Simulation summary

crystal & space group & case & measured & method & remark & result \\
\hline
PbSn$_3$O$_4$ & P4mm, No. 99 & - & - & PBE+D3(BJ) & - & computed smallest direct gap 0.223 eV \\
InAlO3 & R32 & - & - & r²SCAN & doubtful & hole mass (harmonic mean over directions) 1.801 m_e \\
TiMoS2Te2 & P-6m2 & - & - & r²SCAN & doubtful & density of states within about 0.4 eV of the Fermi level 0.576 states/eV per atom \\
WC-type niobium nitride(11$\bar{2}$0) surface & P$\bar{6}$m2, No. 187 & 10.3 Å slab & - & PBE & - & density of states within about 0.2 eV of the Fermi level 0.454 states/eV per atom \\
c-boron nitride & - & silicon atom occupying a nitrogen lattice site, 1-in-27 replacement & undoped BN (zincblende, F-43m): band gap 6.4 eV (300 K) & HSE06 & - & computed widest gap near the Fermi level 2.780 eV; computed gap between filled and empty levels 0.000 eV; largest spin moment on one atom 0.197 μB \\
WTiO$_4$ & Cmmm, No. 65 & - & - & PBE & - & density of states within about 0.2 eV of the Fermi level 0.628 states/eV per atom \\
Cd4As2S & P3m1 & (11-20) surface, 4.4 Å film & - & PBE & doubtful: it includes the strain energy of another functional's geometry & surface energy 0.19 J/m2 \\
MnCo$_3$ & Pm$\bar{3}$m, No. 221 & - & - & PBEsol & doubtful & volume 10.0 Å³/atom \\
Fe$_2$Co(100) surface & Fmmm, No. 69 & 7.1 Å slab & - & WC & - & magnetic moment 2.41 μB/atom \\
antifluorite potassium selenide & - & - & a = 7.691 Å (fluorite or antifluorite), density 2.29 g/cm³ & LDA & - & lattice constant a 7.429 Å; density 2.546 g/cm³; mean distance to the nearest neighbour 3.217 Å; shortest distance between two atoms 3.217 Å \\
alpha-Ta2C & P-3m1 & (10-10) surface, 16.1 Å film & - & PBEsol & - & surface energy 3.98 J/m2 \\
lithium indium oxide(11$\bar{2}$0) surface & R$\bar{3}$m, No. 166 & 4.8 Å slab & - & PBEsol & - & mean distance to the nearest neighbour 2.009 Å; distance between the film's outermost nuclei 3.061 Å; shortest distance between two atoms 1.926 Å \\
wurtzite AlAs & P63mc & - & AlAs (F-43m): volume 22.67 Å³/atom (diffraction) & SevenNet-l3i5 (machine-learned potential) & - & volume 23.5 Å³/atom \\
LiMnNbO$_4$ & P4$_3$22, No. 95 & fluorine atom occupying an oxygen lattice site (site 1 of 2), 1-in-16 replacement & - & PBE+U & - & net spin moment of the cell 19 μB; largest spin moment on one atom 4.630 μB \\
TiNbSiGe & Cm, No. 8 & neutral titanium monovacancy, 32-atom supercell, referenced to the pure elements & - & r2SCAN+SOC & doubtful: it includes the strain energy of another functional's geometry & formation energy 2.18 eV \\
Sb$_2$TaNbS$_8$ & - & two-dimensional (2D) nanosheet & - & PBEsol & doubtful: it includes the strain energy of another functional's geometry & formation energy -0.62 eV/atom \\
CdZn$_3$SO$_3$ & Pm, No. 6 & - & - & SevenNet-l3i5 (machine-learned potential) & - & shear modulus (Hill average) 26.47 GPa; Young's modulus (Hill average) 71.48 GPa; highest zone-centre vibration of the computed cell 505.2 cm⁻¹; energy of mixing from CdZn3O4 and CdZn3S4 in the Amm2 structure 40.95 meV/atom \\
sodium tetrafluoroaurate & I4/mcm, No. 140 & tin atom occupying a gold lattice site, 1-in-4 replacement & - & PBE & - & net spin moment of the cell 1.003 μB; largest spin moment on one atom 0.579 μB \\
TiGa$_3$O$_6$ & R3, No. 146 & - & - & WC & - & density of states within about 0.4 eV of the Fermi level 0.323 states/eV per atom; spin polarisation near the Fermi level 88.34 %; largest spin moment on one atom 0.679 μB \\
Zn$_6$P$_3$Br$_2$Cl & P31m, No. 157 & - & - & PBE+D3(BJ) & - & formation energy -0.42 eV/atom \\
Si4C & I-4m2 & Sb substituting for Si (site 5 of 5), 6.25% Sb & - & PBEsol & - & density of states within about 0.4 eV of the Fermi level 0.164 states/eV per atom \\
ilmenite-type MgGeO3 & R-3 & (11-20) surface, 7.4 Å film & - & HSE06@PBE & - & ionization potential 8.39 eV \\
AuCu3-type lanthanum tristannide & - & - & formation enthalpy -253.6 kJ/mol & MACE-MPA-0 (machine-learned potential) & - & formation energy -0.59 eV/atom \\
In4AlP3Sb2 & R3m & (010) surface, 8.6 Å film & - & PBE & - & ionization potential 4.87 eV \\
Cu$_8$O$_3$S & P$\bar{4}$2m, No. 111 & neutral copper monovacancy (next to 2 O), simulation box of 24 atoms & - & PBE & - & computed widest gap near the Fermi level 0.843 eV; computed gap between filled and empty levels 0.000 eV \\
tungsten sulfoselenide & P$\bar{3}$m1, No. 164 & two-dimensional (2D) nanosheet, layer count 5 & - & PBE+D3(BJ) & doubtful & electron affinity 3.61 eV \\
SrCaTi$_2$O$_6$ & I$\bar{4}$2m, No. 121 & barium atom occupying a strontium lattice site, 1-in-4 replacement & - & PET-MAD-S 1.6 (machine-learned potential) & - & substitution energy 0.55 eV \\
HfGeTe$_4$(110) surface & Cmc2$_1$, No. 36 & 11.5 Å slab & - & PBEsol & - & mean distance to the nearest neighbour 2.719 Å; distance between the film's outermost nuclei 11.37 Å; shortest distance between two atoms 2.571 Å \\
IrCo2Ni & - & (100) film, about 10 Å thick ({100} on the underlying tetragonal axes), with Pt for the outermost Co & - & PBE & - & density of states within about 0.2 eV of the Fermi level 1.379 states/eV per atom; spin polarisation near the Fermi level -33.99 %; largest spin moment on one atom 1.820 μB \\
yttrium oxide(0001) surface & R$\bar{3}$c, No. 167 & 10.1 Å slab & Y2O3 (cubic, Ia-3): mean surface energy 1.66 J/m² (surface enthalpy) & MACE-MPA-0 (machine-learned potential) & - & surface energy 1.38 J/m2 \\
beta-tin nitride(0001) surface & - & 5.2 Å slab & - & PBEsol & - & electron affinity 5.63 eV \\
ZrPtSi2 & Pmma & neutral Pt vacancy, 32-atom cell & - & LDA & - & density of states within about 0.4 eV of the Fermi level 0.508 states/eV per atom \\